First-principles data

interstitial H in a stack of amorphous Al2O3 between Mo(110) electrodes with 6.2 more O per nm², 5.0 Å from the electrode's outer plane at interface 1, in the amorphous Al2O3, 8.9×10¹³ per cm²
functional: DFT-HSE06
remark: one site in one model; only one void was searched; not checked against measurements
formation energy at the electrode's Fermi level (against H2 molecules): 0.36 eV

tetragonal (P42/nmc) Hf0.5Zr0.5O2 with Y on 12.5% of the cation sites, Ge on 6.25% of the cation sites and compensating vacancies on 3.12% of the O sites, stress-free, one quasi-random Hf13Zr13Y4Ge2O62 cell
functional: r²SCAN+rVV10
remark: not checked against measurements; the tetragonal cell is distorted, and is tetragonal only on average
Hill bulk modulus: 189 GPa
Hill shear modulus: 58 GPa

elementary step CH3C(CH2)CH3* + * → CH3C(CH)CH3* + H* on Ru(10-11)
functional: rev-vdW-DF2
remark: not checked against measurements
reaction energy (each species adsorbed separately): -0.40 eV

elementary step CH2NH* + * → CH2N* + H* on Mo5Si3(110) with Si termination
functional: harmonic transition-state theory on r²SCAN+rVV10//rev-vdW-DF2
remark: the same calculation in rev-vdW-DF2 missed its lab check on barriers
log10 of the forward rate constant in s⁻¹ (200 °C): -1.7
log10 of the forward rate constant in s⁻¹ (300 °C): 1.0
log10 of the forward rate constant in s⁻¹ (400 °C): 2.9
log10 of the backward rate constant in s⁻¹ (300 °C, per site at unit coverages): -1.0
log10 of the reaction probability per collision from the gas (300 °C): 0.0

bare non-crystalline InGaZnO4, Cl atom (bonded to Ga, and to In of the surface) of intact adsorbed GaCl3, coverage 0.86 per nm²
functional: HSE06 ΔSCF on r²SCAN+rVV10 geometries
remark: its lab check passed, but had no case like this; one small patch, and a learned potential made the glass; partly dissociated, with a bond stretched by over 18%
core-level Cl 2p3/2 binding energy (from the vacuum level of the adsorbate-free surface, calibrated to one measured line): 204.73 eV

beryllium-doped GaAs (F-43m) with a dopant concentration of 8.1×10²⁰ atoms/cm³ (3.7% of the gallium replaced), periodic array of neutral dopants, at the undoped r2SCAN lattice, no spin-orbit coupling
functional: TASK on r²SCAN geometries
remark: not checked against measurements
energy of the conduction valley at L relative to the band edge (undoped host): 0.337 eV
change on doping in the energy of the conduction valley at L relative to the band edge: -0.013 eV

clean m-HfO2(001), etch step CHF3(g) → CHF2 (on 1 Hf and 1 O) + F (on 2 Hf) (CHF3 breaking its C-F bond), 1.06 nm² cell
functional: rev-vdW-DF2//r²SCAN+rVV10
remark: not checked against measurements; the surface is metastable, as it has a lower form
adsorption energy before reaction (negative if bound): -0.46 eV
reaction energy (from the separated reactants to the product): -2.83 eV

silanol-terminated SiO2 (α-cristobalite, (101) face) with 4.9 single ≡Si–OH sites per nm², surface O atom (bonded to Si; accepting an H bond from N, accepting 2 H bonds from O; level with the adsorbate-free surface's top heavy atom) beside reacted HNEt2 (turned into C4H12N (with H from the slab, with no bond to the surface)), coverage 0.61 per nm²
functional: r²SCAN ΔSCF on r²SCAN+rVV10 geometries
remark: its lab check passed, but had no case like this; other products may be lower
core-level O 1s binding energy (from the vacuum level of the adsorbate-free surface, calibrated to one measured line): 535.74 eV
core-level O 1s binding-energy shift (relative to the substrate's own line): -2.24 eV
initial-state part of the O 1s shift (relative to the substrate's own line): -1.68 eV
final-state (screening) part of the O 1s shift (relative to the substrate's own line): -0.56 eV

CHCHO(a) → HCO(a) + CH(a) on the nickel (111) surface
functional: optB88-vdW//rev-vdW-DF2
remark: the same calculation in rev-vdW-DF2 missed its lab check
activation barrier from the adsorbed reactant: 0.82 eV

t-phase (P42/nmc) HfO2 with Mo dopants on 12.5% and compensating vacancies on 6.25% of the cation sublattice, stress-free, one quasi-random Hf26Mo4O64 cell
functional: DFT-PBEsol
remark: the same calculation in r2SCAN+rVV10 missed its lab check; the tetragonal cell is distorted, and is tetragonal only on average
mean static permittivity (at fixed strain): 34.9
lowest principal static permittivity (at fixed strain): 21.8
middle principal static permittivity (at fixed strain): 34.2
highest principal static permittivity (at fixed strain): 48.6

isolated system of one neutral potassium atom and one neutral osmium atom, lowest electronic state found, relative to the separate atoms
functional: scalar-relativistic LDA
remark: not checked against measurements; lacks spin-orbit coupling, which matters here
interaction energy (1.6 Å apart): 6.924 eV
interaction energy (1.8 Å apart): 1.664 eV
interaction energy (2 Å apart): -0.188 eV
interaction energy (2.2 Å apart): -1.199 eV
interaction energy (2.4 Å apart): -1.700 eV

bare Mo(110), ordered monolayer of the thiol C18H38S (R-SH → RS* + ½ H2, R = octadecyl), 3.58 molecules per nm², 1 per cell
functional: rev-vdW-DF2
remark: not checked against measurements
reaction energy per molecule (from the uncoated surface and the gas, negative if favourable): -4.01 eV
reaction energy per area (from the uncoated surface and the gas, negative if favourable): -14.4 eV/nm²
work function of the uncoated surface: 4.84 eV

gaseous AlMe(SMe)⁻, anion of: (methanethiolato)(methyl)aluminium
functional: ωB97M-V//ωB97X-D3(BJ)
ground-state spin multiplicity: 1

initially bare Cu(111), after adsorbing 6.1 Br per nm², reaction HBr(g) → Br(surface) + 1/2 H2(g), 0.66 nm² cell
functional: r²SCAN+rVV10
remark: this method missed its lab check
mean reaction energy (from zero up to this coverage): -1.70 eV

Rh(C2H4)2Cp adsorbed on Rh(111) precovered with 5.7 NH per nm², 1.57 nm² cell
functional: optB88-vdW//rev-vdW-DF2
remark: the same calculation in rev-vdW-DF2 missed its lab check on clean surfaces
formation energy (against Rh(C2H4)2Cp(g)): -1.03 eV

single F_Si defect 3.1 Å beneath the Si-terminated PtSi(011) surface, axes b < a < c
functional: RPBE on rescaled rev-vdW-DF2 geometries
remark: the same calculation in rev-vdW-DF2 missed its lab check on pure metals
substitution energy (F taken from gaseous HF minus ½ H2, Si returned to solid Si): 2.57 eV
segregation energy (from the like site 5.1 Å deep, negative if this site is favored): 0.00 eV

ZB gallium(III) arsenide, Zn_i
functional: DFT-r2SCAN
remark: the spin is unsure; a lower state may be missing
unpaired electrons (charge +2): 0.0
unpaired electrons (charge +1): 1
unpaired electrons (charge 0): 0.0
local moment on the Zn atom (charge +1, in its PAW sphere): 0.18 μB

La2O3 (lanthana) in P-3m1, A-type structure, in tension along [10-10], other stresses relaxed
functional: DFT-r2SCAN
shortest La-O distance (among the unstrained crystal's neighbours, at the highest stress): 2.32 Å
longest La-O distance (among the unstrained crystal's neighbours, at the highest stress): 3.69 Å

short-circuited metal-ferroelectric-metal stack of orthorhombic Pca2_1 HfO2(001) with LaO-terminated LaNiO3(001) on both sides, 8 cation planes thick, cubic perovskite LaNiO3 strained to fit the film, abrupt single-domain model, polarization counted from cubic fluorite, at the interface that the polarization points toward
functional: r²SCAN+rVV10
remark: not checked against measurements; the electrode is strained by up to 6.6%; an electrode reconstructed
areal density of contacts from the film's Hf to the electrode's O: 15.3 per nm²
shortest length of contacts from the film's Hf to the electrode's O: 2.11 Å
mean length of contacts from the film's Hf to the electrode's O: 2.12 Å
areal density of contacts from the film's O to the electrode's La: 15.3 per nm²
shortest length of contacts from the film's O to the electrode's La: 2.47 Å
mean length of contacts from the film's O to the electrode's La: 2.49 Å

anti-bixbyite zinc nitride
functional: rev-vdW-DF2
remark: on a k-mesh that can miss the band edges
calculated band gap: 0.0 eV
measured: Zn3N2 (Ia-3): band gap = 0.99 eV (film, optical gaps extrapolated to remove the Moss-Burstein shift)

beta-silicon carbide, Se_C, charge +2
functional: DFT-r2SCAN
displacement of Se from the lattice site: 0.00 Å

diamond cubic Si in Fd-3m, Sb on Si's site next to interstitial Cl, charge 0, atom: Si with 1 Cl at 2.08 Å and 3 Si at 2.32 to 2.34 Å, 2.1 Å from the defect
functional: PBEsol ΔSCF on r²SCAN geometries
remark: such values missed their lab check; one k-point can split like atoms by about 0.3 eV; the frozen core may make Si's shifts 10 to 20% too large
core-level Si 2p binding-energy shift (relative to the perfect crystal): 0.34 eV

amorphous Ga-Zn oxide (Ga:Zn = 2:1), Ga atom (bonded to 5 O at 1.83 to 2.17 Å), defect-free, quenched sample 2
functional: r²SCAN with semicore states
remark: such values missed their lab check; a learned potential made the glass
quadrupole coupling C_Q of ⁷¹Ga: -22.3 MHz

gaseous WMe3, name: trimethyltungsten
functional: PBE0-D3(BJ)//ωB97X-D3(BJ)
remark: not checked against measurements
vertical ionization energy: 7.15 eV
vertical electron affinity: 0.16 eV
adiabatic electron affinity: 0.20 eV
anion vertical detachment energy: 0.19 eV